{"compound": "SrBaTi2O6", "space_group": "P4/mmm", "method": "GGA-PBE", "ΔH_f [eV per atom]": -3.11}
{"compound": "HfZrCN", "space_group": "P3m1, #156", "method": "DFT-LDA", "ΔH_f [eV per atom]": -1.02}
{"compound": "geikielite (magnesium titanate)", "observed": "formation enthalpy = -1570 kJ/mol (298 K, Kubaschewski's thermochemical tables)", "method": "MACE-MPA-0 (machine-learned potential)", "ΔH_f [eV per atom]": -3.12}
{"compound": "WRe", "space_group": "Cmmm, #65", "method": "GGA-PBE", "ΔH_f [eV per atom]": 0.13}
{"compound": "Co₂Ru₃Si₁₀", "space_group": "I4/mmm, #139", "method": "SevenNet-l3i5 (machine-learned potential)", "remark": "doubtful: it relaxed to a cell whose proportions differ from the given one's by over 8%", "ΔH_f [eV per atom]": -0.43}
{"compound": "PbHgSeTe", "space_group": "R3m, #160", "method": "PET-OMat-S (machine-learned potential)", "ΔH_f [eV per atom]": -0.26}
{"compound": "silver perrhenate (AgReO₄)", "space_group": "I4₁/a, #88", "observed": "formation enthalpy = -735.8 kJ/mol (evaluated thermochemical data)", "method": "SevenNet-l3i5 (machine-learned potential)", "ΔH_f [eV per atom]": -1.25}
{"compound": "PrMn₂Ge₂C", "space_group": "P4/mmm, #123", "method": "GGA-PBE", "ΔH_f [eV per atom]": -0.42}
{"compound": "L12 FeAu₃", "method": "GGA-PBEsol", "remark": "not the ground state", "ΔH_f [eV per atom]": 0.21}
{"compound": "Pt₂IrNiSi₄", "space_group": "Pm, #6", "method": "r²SCAN", "remark": "doubtful: it includes the strain energy of another functional's geometry", "ΔH_f [eV per atom]": -0.68}
{"compound": "ordered In₀.₈Ga₀.₂Sb", "space_group": "Imm2, #44", "method": "r²SCAN", "remark": "doubtful: it includes the strain energy of another functional's geometry", "ΔH_f [eV per atom]": -0.23}
{"compound": "Fe₂Ga", "space_group": "Cmmm, #65", "method": "LAK", "remark": "doubtful: it includes the strain energy of another functional's geometry", "ΔH_f [eV per atom]": 0.21}
{"compound": "Sn3SSe5", "space_group": "P3m1", "method": "rev-vdW-DF2", "remark": "doubtful: it includes the strain energy of another functional's geometry", "ΔH_f [eV per atom]": -0.31}
{"compound": "La₃AlO₆", "space_group": "P3m1, #156", "method": "GGA-PBE", "ΔH_f [eV per atom]": -3.03}
{"compound": "TiTaSiGe", "space_group": "Pmmm, #47", "method": "r²SCAN", "ΔH_f [eV per atom]": -0.33}
{"compound": "NbH5", "space_group": "I4/m", "method": "PET-MAD-S 1.6 (machine-learned potential)", "remark": "doubtful: it includes the strain energy of another functional's geometry", "ΔH_f [eV per atom]": 0.56}
{"compound": "magnesium germanium nitride (MgGeN₂)", "space_group": "P3m1, #156", "method": "PBEsol+D3(BJ)", "ΔH_f [eV per atom]": -0.66}
{"compound": "HfVO₄", "space_group": "Cmmm, #65", "method": "GGA-PBEsol", "remark": "doubtful: it includes the strain energy of another functional's geometry", "ΔH_f [eV per atom]": -2.91}
{"compound": "ScMn₅Sn₂C₂", "space_group": "I4/mmm, #139", "method": "GGA-PBE", "ΔH_f [eV per atom]": -0.10}
{"compound": "LiPbN", "space_group": "P4₂/mmc, #131", "method": "r²SCAN+rVV10", "remark": "doubtful: it includes the strain energy of another functional's geometry", "ΔH_f [eV per atom]": 0.13}
{"compound": "Pb₃CdTe₄", "space_group": "Imma, #74", "method": "PET-OMat-S (machine-learned potential)", "ΔH_f [eV per atom]": -0.37}
{"compound": "Zn₄SnGeSi₂N₈", "space_group": "P1, #1", "method": "vdW-DF-cx", "ΔH_f [eV per atom]": -0.72}
{"compound": "Ba₂SiVS₆", "space_group": "P3̄m1, #164", "method": "DFT-LDA", "remark": "doubtful: it includes the strain energy of another functional's geometry", "ΔH_f [eV per atom]": -1.43}
{"compound": "YSc2AlN4", "space_group": "R3m", "method": "GGA-PBEsol", "remark": "doubtful: it includes the strain energy of another functional's geometry", "ΔH_f [eV per atom]": -1.74}
{"compound": "SnAsSe", "system": "atomically thin sheet", "method": "r²SCAN+rVV10", "remark": "doubtful: it includes the strain energy of another functional's geometry", "ΔH_f [eV per atom]": -0.16}
{"compound": "full-Heusler Li2NaSb", "space_group": "Fm-3m", "method": "GGA-PBEsol", "ΔH_f [eV per atom]": -0.61}
{"compound": "TaMo₅N₆", "space_group": "C2/m, #12", "method": "DFT-LDA", "ΔH_f [eV per atom]": -0.94}
{"compound": "CaAl2TiO6", "space_group": "R32", "method": "GGA-PBEsol", "remark": "doubtful: it includes the strain energy of another functional's geometry", "ΔH_f [eV per atom]": -2.93}
{"compound": "ordered W₀.₁₂₅Mo₀.₈₇₅N", "space_group": "Cm, #8", "method": "SevenNet-0 (machine-learned potential)", "ΔH_f [eV per atom]": -0.46}
{"compound": "AlAsO4", "space_group": "P3121", "observed": "formation enthalpy = -1431.1 kJ/mol (298.15 K)", "method": "MACE-MPA-0 (machine-learned potential)", "ΔH_f [eV per atom]": -2.15}
{"compound": "LiCAF (LiCaAlF₆)", "space_group": "P3̄1m, #162", "method": "PET-MAD-S 1.6+D3(BJ) (machine-learned potential)", "ΔH_f [eV per atom]": -3.57}
{"compound": "cubic double perovskite MgSr₂TeO₆", "space_group": "Fm3̄m, #225", "method": "SevenNet-l3i5 (machine-learned potential)", "ΔH_f [eV per atom]": -2.30}